Computed values

DFT-PBEsol gives Cs₂LiInI₆ [P4/mmm, no. 123] an atomic volume of 41.0 Å^3/atom.
DFT-PBEsol gives C15 MgZn2 [Fd-3m] (-2% biaxial strain in the (001) plane) an atomic volume of 15.5 Å^3/atom. In experiments on unstrained MgZn2 (P63/mmc), the volume is 16.23 Å³/atom (diffraction).
DFT-PBE gives In₃NP₂ [P3m1, no. 156] an atomic volume of 22.8 Å^3/atom.
DFT-PBEsol gives TaO₂ (tantalum dioxide) [I4₁/amd, no. 141] an atomic volume of 11.7 Å^3/atom. When TaO2 (I41/a) is measured, the volume is 11.31 Å³/atom (diffraction).
PET-MAD-S 1.6 (machine-learned potential) gives AgLiSb₂F₁₂ [R3̄m, no. 166] an atomic volume of 17.2 Å^3/atom.
RPBE gives InGa2P3 [P3m1] an atomic volume of 23.3 Å^3/atom.
r2SCAN+D4 gives InGaSSe [P6̄m2, no. 187] an atomic volume of 25.6 Å^3/atom.
MS2 predicts that rock-salt potassium fluoride (at p = 4 GPa) has an atomic volume of 17.2 Å^3/atom. Experiment gives KF (Fm-3m) at ambient pressure a volume of 19.11 Å³/atom (diffraction).
PBE+U gives Li₄Ti₅Fe₃O₁₆ [Cm, no. 8] an atomic volume of 10.6 Å^3/atom.
PET-OMat-S (machine-learned potential) predicts that CuNbO₃ [R3̄c, no. 167] (-3.6% strain applied along the [11̄00] axis) has an atomic volume of 11.3 Å^3/atom. In the lab, unstrained CuNbO3 (C2/m) shows a volume of 13.54 Å³/atom (diffraction).
r2SCAN+SOC predicts that Pb₃CGe₂ [P3m1, no. 156] has an atomic volume of 27.3 Å^3/atom.
DFT-PBE gives GaAlAsSb [R3m, no. 160] an atomic volume of 27.1 Å^3/atom.
DFT (LDA) predicts that Pb₄S₂TeSe [Pm, no. 6] has an atomic volume of 27.7 Å^3/atom.
DFT-PBE predicts that CsLiTa₂O₆ [R3m, no. 160] has an atomic volume of 13.7 Å^3/atom.
r2SCAN+D3(BJ) gives InB₂N₂Sb [P3m1, no. 156] (at p = 6 GPa) an atomic volume of 11.5 Å^3/atom.
DFT-PBE predicts that Cd₃S₂Te [P3̄m1, no. 164] has an atomic volume of 23.3 Å^3/atom.
DFT-PBEsol predicts that Pd₂BiSb [P6̄m2, no. 187] has an atomic volume of 21.2 Å^3/atom.
DFT-PBEsol predicts that monoclinic ZrO2 [P21/c] has an atomic volume of 11.6 Å^3/atom. Measurements on ZrO2 (P21/c) find a volume of 11.72 Å³/atom (diffraction).
DFT-PBEsol predicts that WGe₂ (tungsten digermanide) [I4/mmm, no. 139] has an atomic volume of 14.9 Å^3/atom.
PBE+U predicts that Li4MgCr3O8 [R-3m] has an atomic volume of 9.1 Å^3/atom.
DFT (LDA) gives La3Ti2N3O4 [I-4m2] (at 12 GPa) an atomic volume of 12.2 Å^3/atom.
DFT-r2SCAN predicts that Ba₃AsPO₈ [R3m, no. 160] has an atomic volume of 15.3 Å^3/atom.
DFT-PBE gives Ti₇NiSi₈ [Cm, no. 8] an atomic volume of 14.7 Å^3/atom.
DFT-PBE gives Co₃PtTe₄ [P2/m, no. 10] an atomic volume of 18.9 Å^3/atom.
PBE+D2 predicts that antifluorite Li2Te [Fm-3m] has an atomic volume of 22.3 Å^3/atom. Experimentally, Li2Te (Fm-3m) has a volume of 22.93 Å³/atom (diffraction).
PBE+D3(BJ) gives SrHgPBr [Pmm2, no. 25] (+1% strain applied along the [010] axis) an atomic volume of 29.5 Å^3/atom.
DFT-r2SCAN predicts that GeSiO₄ [I4̄, no. 82] has an atomic volume of 15.3 Å^3/atom.
DFT-PBEsol predicts that Ba₃SrSi₈ [Cmmm, no. 65] (-0.8% (001) biaxial strain) has an atomic volume of 23.7 Å^3/atom.
PET-OMat-S (machine-learned potential) predicts that PtPdSi2 [Pmn21] (-1.6% biaxial strain in the (001) plane) has an atomic volume of 15.0 Å^3/atom.
DFT-PBE predicts that BaSrTi₂O₆ (BST50) [Cm, no. 8] (-1.5% (001) biaxial strain) has an atomic volume of 12.9 Å^3/atom.
r2SCAN+D3(BJ) gives H₂TeO₄ (metatelluric acid) [P2₁2₁2₁, no. 19] (-0.75% (001) biaxial strain) an atomic volume of 10.9 Å^3/atom.
MACE-MPA-0 (machine-learned potential) predicts that TaWSe₄ [Cmmm, no. 65] has an atomic volume of 22.6 Å^3/atom.